HfTiV2O8 (Imm2); PET-OMat-S (machine-learned potential) (remark: without LO-TO splitting); highest Γ-point phonon frequency: 781 1/cm
beta-trisilicon tetranitride, initialized in the P63/m phase; DFT (PBE); calculated minimum direct energy gap: 4.446 eV [lab value: Si3N4 (c (cubic), Fd-3m): band gap 4.8 eV]
AlB2-type scandium diboride, uniaxial strain ε = -0.5% along [1-100]; DFT (PBEsol); ⟨ε$_⊥$⟩: 0.063 %
AlGa3Bi4 (P-43m); PET-MAD-S 1.6 (machine-learned potential); atomic volume: 32.2 Å^3/atom
Ga$_3$PAs$_2$ (Cmc2$_1$); DFT (r2SCAN); conduction-band effective mass: 0.16 mₑ
Mg$_3$Si$_2$GeP$_6$ (P31m); DFT (PBEsol); DOS within ~0.4 eV of E$_F$: 0.262 states/eV per atom
MgSnO2 (P4/nmm); rVV10; formation energy per atom: -1.95 eV per atom
NbTiPb$_2$O$_6$ (P4/mmm), applied [100]–[001] shear of +1.5%; PET-OMat-S (machine-learned potential); ΔE vs. the undeformed cell: 0.613 meV atom⁻¹; shear component of the stress tensor: 0.978 GPa
niobium monoarsenide (I4$_1$md), biaxially strained by +1% in the (001) plane; PET-OMAD-S (machine-learned potential); lowest zone-center optical phonon frequency (negative if imaginary): 138.2 1/cm
InAl3O6 (R3); MACE-MPA-0 (machine-learned potential); atomic volume: 9.7 Å^3/atom
Ni3Zn3GaSb (Amm2), +2.4% biaxial strain in the (001) plane, other dimensions held; DFT (PBEsol); mean nearest-neighbour (NN) spacing: 2.534 Å; minimum first-shell coordination distance d$_{min}$ of Ga: 2.505 Å; distance from Ga to its farthest first-shell neighbor: 2.924 Å
RuMn$_2$Co$_3$O$_8$ (C2/m); DFT (r2SCAN); net magnetic moment μ: 0.50 μ_B/atom
Fe9Co5Ni2 (P4/mmm), -2.4% uniaxial strain along [100]; DFT (PBEsol); net magnetic moment μ: 2.13 μ_B/atom
SnCdMgGeO$_6$ (R3), biaxially strained by +3% in the (0001) plane; DFT (r2SCAN); atomic volume: 11.4 Å^3/atom
hcp aluminium (P6$_3$/mmc); EAM (force field); atomic volume: 17.0 Å^3/atom [lab value: Al (Fm-3m): volume 16.60 Å³/atom (diffraction)]
MoW$_2$N$_3$ (Imm2), Imm2 chemical order, 42% hetero-pairs; DFT (PBEsol); DOS within ~0.4 eV of E$_F$: 0.521 states/eV per atom; total energy minus that of the Imm2 configuration in which 50% of pairs are unlike: 1.002 meV atom⁻¹
lead(II) selenite, ultrathin sheet; PBE0@PBE; calculated minimum direct energy gap: 5.773 eV
AlGa$_3$B$_2$N$_6$ (Amm2), at a pressure of 2 GPa; rev-vdW-DF2; atomic volume: 11.9 Å^3/atom
In$_2$Ti$_4$CN (P-3m1), uniaxial strain ε = -3% along [11-20]; DFT (PBEsol); length of lattice vector a: 3.085 Å; c-axis length: 13.98 Å; crystal density: 6.567 g/cm3; mean nearest-neighbour (NN) spacing: 2.294 Å; minimum first-shell coordination distance d$_{min}$ of In: 2.966 Å; distance from In to its farthest first-shell neighbor: 3.085 Å
ZnGa2Te4 (Fmm2); DFT (PBEsol) (remark: doubtful: it includes the strain energy of another functional's geometry); energy relative to the ordered I-4 structure: 6.260 meV atom⁻¹
ZnCdO$_2$ (P3m1); DFT (PBEsol); atomic volume: 13.9 Å^3/atom
CoFeGdGe$_2$ (I-4m2); SevenNet-l3i5 (machine-learned potential); formation energy per atom: -0.58 eV per atom
K$_3$HI$_2$ (P4/mmm); PBE+D3; conduction-band effective mass: 0.45 mₑ
Li2IBr (P4/mmm); LAK (remark: doubtful; without LO-TO splitting); highest Γ-point phonon frequency: 245 1/cm
BiInRh$_2$Sm (I4mm); PET-OMat-S (machine-learned potential); G$_{VRH}$: 15.98 GPa; VRH-averaged elastic modulus E: 44.36 GPa; C11: 75.87 GPa; C12: 61.43 GPa; C13: 54.46 GPa; C33: 104.0 GPa
Mo$_2$W$_2$S$_3$Se$_5$ (P3m1), +1.5% equibiaxial strain in (0001), other strain components zero; PBE+D3(BJ); mean nearest-neighbour (NN) spacing: 2.479 Å; minimum first-shell coordination distance d$_{min}$ of Mo: 2.421 Å; distance from Mo to its farthest first-shell neighbor: 2.536 Å
Cr$_4$MgCoO$_8$ (F-43m); PET-OMat-S (machine-learned potential) (remark: not the ground state; without LO-TO splitting); highest Γ-point phonon frequency: 649 1/cm
trigonal tellurium (P3$_1$21), biaxially strained by +0.75% in the (0001) plane; PBE+D3(BJ); ΔE vs. the undeformed cell: 0.418 meV atom⁻¹; mean in-plane stress (negative in compression): 0.295 GPa
LaAsSe3 (P21/m); PET-MAD-S 1.6 (machine-learned potential); formation energy per atom: -1.23 eV per atom
TaNbMo2Co12 (P-6m2), +0.5% biaxial strain in the (0001) plane; DFT (PBE); out-of-plane strain ε$_⊥$ for the (0001) orientation: -0.312 %
NbZr$_5$ (Pmmm); optB88-vdW; atomic volume: 22.3 Å^3/atom
arsenous chloride (P2$_1$2$_1$2$_1$), uniaxial strain ε = -2% along [001]; r²SCAN+D3(BJ); atomic volume: 27.4 Å^3/atom